| Crystal | Symmetry | System | Method | Remark | Result | experiment |
|---|---|---|---|---|---|---|
| Hf2FePt3 | R-3m | - | r2SCAN | - | DOS near EF (about ±0.2 eV) 0.511 states/eV per atom; spin polarisation near the Fermi level -36.68 %; largest atomic spin magnetic moment 3.001 Bohr magnetons | - |
| SrSbFeMnO6 | R3 | - | PBE | - | mean atomic volume 12.1 A^3/atom | - |
| ZrSiO4 (zirconium(IV) silicate) | P-4m2 | - | PBEsol | - | mean atomic volume 10.0 A^3/atom | ZrSiO4 (I41/amd): volume 10.99 Å³/atom (diffraction) |
| ordered Ti0.5Zr0.5S2 | P-3m1 | - | PBE+D3(BJ) | - | mean atomic volume 19.9 A^3/atom | - |
| In2GaAlO6 | R3 | - | PBE | doubtful | directionally averaged hole effective mass (harmonic mean) 1.944 mₑ | - |
| AlB2-type yttrium diboride | P6/mmm | - | LDA | - | mean atomic volume 11.5 A^3/atom | volume 12.12 Å³/atom (diffraction) |
| matlockite-type BaFCl | - | uniaxial strain ε = -0.5% along [110] | AM05 | - | CBM effective mass 0.55 mₑ | - |
| Ba2AlTaO6 (barium aluminum tantalate) | Fm-3m | - | PBEsol | - | CBM effective mass 0.84 mₑ | - |
| WMo2VTe8 | Pmm2 | - | PBE | doubtful: it includes the strain energy of another functional's geometry | formation enthalpy -0.18 eV/atom | - |
| BaSrHf2O6 | P4/mmm | under uniaxial strain of +2% in the [010] direction, other dimensions fixed | PBE+D3(BJ)-ATM | - | directionally averaged hole effective mass (harmonic mean) 1.330 mₑ; strain energy 5.055 meV atom⁻¹; uniaxial stress (tension positive) 5.532 GPa | - |
| ScSbGa4Al2N8 | I-4m2 | - | PET-OMAD-S (machine-learned potential) | - | formation enthalpy -0.66 eV/atom | - |
| TaNb5As2P4 | Imm2 | uniaxial strain ε = -0.5% along [001] | SevenNet-0 (machine-learned potential) | - | strain energy 0.175 meV atom⁻¹; uniaxial stress (tension positive) -0.683 GPa | - |